Simulation summary

We ran HSEsol on AgCd26Se26At (R3m, no. 160) and found that its volume is 28.2 Å³ per atom.
When Na2TlInS4 (P2/m, no. 10) is calculated with r²SCAN, the volume is 21.6 Å³ per atom.
When SnSiO4 (Cc) is calculated with r²SCAN, the volume is 10.3 Å³ per atom.
When CsHf2O3N (Imm2) is calculated with r²SCAN, the volume is 16.1 Å³ per atom.
When Cu3VTe2Se2 (Cmm2) is calculated with r²SCAN+rVV10, the volume is 23.1 Å³ per atom.
When Be2GeCN4 (I-4) is calculated with r²SCAN, the volume is 7.7 Å³ per atom.
We ran r²SCAN on CaHg2O2 (R-3m) and found that its volume is 19.6 Å³ per atom.
When Ca3Hf2O7 (Cmc21) is calculated with HSEsol, the volume is 13.0 Å³ per atom.
We ran r²SCAN on Si4O7 (C2/c, no. 15) and found that its volume is 11.0 Å³ per atom.
Experimentally, CeNbO4 (C2/c) has a volume of 13.52 Å³/atom (diffraction). When monoclinic CeNbO4 is calculated with r²SCAN, the volume is 13.6 Å³ per atom.
When NbIr5Sn2 (I4/mmm, no. 139) is calculated with r²SCAN, the volume is 18.4 Å³ per atom.
Experimentally, TbAl2Si2 (P-3m1) has a volume of 20.00 Å³/atom (diffraction). We ran r²SCAN on TbAl2Si2 (P-3m1, no. 164) and found that its volume is 20.0 Å³ per atom.
We ran r²SCAN on BiAlWO6 (P21/c, no. 14) and found that its volume is 12.0 Å³ per atom.
We ran r²SCAN on VSi4C5 (I-4) and found that its volume is 10.7 Å³ per atom.
We ran HSE on CuPt-ordered GaAs0.5P0.5 and found that its volume is 21.6 Å³ per atom.
When Sb3AtI9Br5Cl18 (P1, no. 1) is calculated with rev-vdW-DF2, the volume is 33.7 Å³ per atom.
We ran r²SCAN on Ca3(AsO4)2 (C2/c, no. 15) and found that its volume is 12.6 Å³ per atom.
When LiMgAl2 (I4/mmm, no. 139) is calculated with r²SCAN, the volume is 17.6 Å³ per atom.
When CaEr4Sb4Te (I4/mmm) is calculated with r²SCAN, the volume is 29.5 Å³ per atom.
When NaBiNi2Te2 (P63/mmc, no. 194) is calculated with r²SCAN, the volume is 22.5 Å³ per atom.
We ran r²SCAN on Pd3Cu (Pm-3m, no. 221) and found that its volume is 14.1 Å³ per atom.
We ran GGA-PBEsol on Na7O2(PO4) (Pna21, no. 33) and found that its volume is 13.6 Å³ per atom.
Experimentally, La3NbO7 (Cmcm) has a volume of 15.01 Å³/atom (diffraction). We ran r²SCAN on La3NbO7 (Cmcm) and found that its volume is 15.0 Å³ per atom.
When Ni7In4Ge3 (P6/m, no. 175) is calculated with r²SCAN, the volume is 15.8 Å³ per atom.